Crystal, Symmetry, Case, Method, Remark, Result, expt.
cubic MgScPdNi, #216, -, WC, -, lowest optical phonon frequency at Γ (imaginary shown as negative) 131.4 1/cm, -
KNaNpCl6, Cm, -, MACE-MPA-0 (machine-learned potential), without LO-TO splitting, highest Γ-point phonon frequency 274 1/cm, -
tetragonal VRu2Ga, #131, -, PET-MAD-S 1.6 (machine-learned potential), -, bulk modulus B_0 210 GPa, -
orthorhombic Hf3Co2Ti2Si5, #25, -, r²SCAN, -, ΔH_f -0.2 eV/atom, -
hexagonal TiV2AlC2, #194, -, HSE06, -, elastic modulus C33 373.9 GPa; elastic modulus C44 166.8 GPa; ν_VRH 0.205; polycrystalline longitudinal elastic wave velocity v_l 9.156 km/s; polycrystalline transverse sound velocity 5.576 km/s; Debye characteristic temperature from elastic data 821.9 K, -
orthorhombic CuRhSnSe4, #74, -, PBEsol, -, volume per atom 21 Å3/atom, -
tetragonal Na4UO5, #87, +0.75% uniaxial strain along [001], r²SCAN, -, lattice constant a 7.467 Å; c-axis lattice parameter 4.667 Å; volumetric mass density 5.233 g cm⁻³; average distance from each atom to its closest neighbor 2.176 Å; minimum distance from O to its nearest neighbors 2.020 Å; longest O–neighbour distance in the first coordination sphere 2.378 Å, "unstrained Na4UO5 (I4/m): a = 7.549, c = 4.637 Å (300 K, powder X-ray diffraction)"
rhombohedral Cd3Be2Se4Te, #160, +1% uniaxial strain along [0001], PBEsol, -, volume per atom 25 Å3/atom, -
RuPd8, I4/mmm, -, HSE06, -, calculated E_gap 0.0 eV, -
Pd2Au3AgIn3, P-62m, -, PET-MAD-S 1.6 (machine-learned potential), -, volume per atom 18 Å3/atom, -
Ag4Cd4Bi, I4/mmm, -, PBEsol, -, calculated E_gap 0.0 eV, -
Cd4Se2STe, I-42m, -, PET-OMat-S (machine-learned potential), -, ΔH_f -0.6 eV/atom, -
BaSc2Se4O12, P-1, -, mBJ, -, hole effective mass m_h* harmonically averaged over directions 2.117 mₑ, -
La2Fe17, R-3m, -1% biaxial strain in the (0001) plane, r²SCAN, -, density of states N(E) averaged over approximately E_F ± 0.4 eV 0.673 states/eV per atom; near-E_F spin polarization -54.72 %; maximum local spin moment 2.714 Bohr magnetons, -
rhombohedral Co4Pd, #166, spins ferromagnetic, PBEsol, -, lattice constant a 2.536 Å; c-axis lattice parameter 30.64 Å; volumetric mass density 9.986 g cm⁻³; average distance from each atom to its closest neighbor 2.436 Å, -
trigonal YCuP2Te6, #163, on the lattice of YCuP2Se6, LDA, -, density of states N(E) averaged over approximately E_F ± 0.4 eV 0.355 states/eV per atom, -
orthorhombic Fe5Cd, #65, on the lattice of Fe5Zn, PBEsol, -, density of states N(E) averaged over approximately E_F ± 0.2 eV 0.841 states/eV per atom; near-E_F spin polarization -10.77 %; maximum local spin moment 2.282 Bohr magnetons, -
hexagonal Zn4InGaO7, #194, -, MACE-MPA-0+D3(BJ) (machine-learned potential), -, bulk modulus B_0 144 GPa, -
tetragonal CaLaLiIn, #129, -, r²SCAN, -, volumetric mass density 4.202 g cm⁻³; average distance from each atom to its closest neighbor 3.351 Å, -
monoclinic Na2SiN2, #12, -, PET-OMat-S+D3(BJ) (machine-learned potential), -, Voigt–Reuss–Hill shear modulus 23.70 GPa; Hill-averaged Young's modulus 60.18 GPa; ν_VRH 0.270; polycrystalline longitudinal elastic wave velocity v_l 5.789 km/s; polycrystalline transverse sound velocity 3.252 km/s; Debye characteristic temperature from elastic data 435.6 K, -
MgLi2SiTe4, I-42m, -, PET-OMat-S+D3(BJ) (machine-learned potential), -, lowest optical phonon frequency at Γ (imaginary shown as negative) 43.96 1/cm, -
HfSn3S6Se2, P3m1, -, PET-OMAD-S+D3(BJ) (machine-learned potential), -, ΔH_f -0.8 eV/atom, -
triclinic C4H6N4O3S2, #2, at 2 GPa, N12, -, electron effective mass m* 2.73 mₑ, -
tetragonal ZrCdAl2, #123, -, PBEsol, -, elastic modulus C13 58.44 GPa; elastic modulus C33 188.6 GPa; elastic modulus C44 68.76 GPa; ν_VRH 0.229; polycrystalline longitudinal elastic wave velocity v_l 5.765 km/s; polycrystalline transverse sound velocity 3.417 km/s, -
ZnP2, R3m, -1% biaxial strain in the (11-20) plane, HSE06, -, calculated E_gap 0.0 eV, "unstrained ZnP2 (P43212): band gap 2.1 eV (single crystal, indirect gap)"
Ca7In3O2, Cmmm, at 0.5 GPa, PBEsol, -, volume per atom 23 Å3/atom, -
cubic MgLa3O, #221, +2% uniaxial strain along [001], PBEsol, -, volume per atom 26 Å3/atom, -
rhombohedral ZnSc4As4S, #160, -, r²SCAN, -, electron effective mass m* 3.91 mₑ, -
orthorhombic MnFe3PdNi3, #44, -, rev-vdW-DF2, -, density of states N(E) averaged over approximately E_F ± 0.2 eV 0.974 states/eV per atom; near-E_F spin polarization -7.32 %; maximum local spin moment 2.834 Bohr magnetons, -
Bi2InS4Cl, C2/m, -, PBEsol, -, electron effective mass m* 0.25 mₑ, -
trigonal CsRbMgCrH6, #156, spins alternating (0001) planes, HSE06, -, maximum local spin moment 1.994 Bohr magnetons, -
monoclinic V2Co3Pt, #5, -, PET-OMat-S (machine-learned potential), -, bulk modulus B_0 198 GPa, -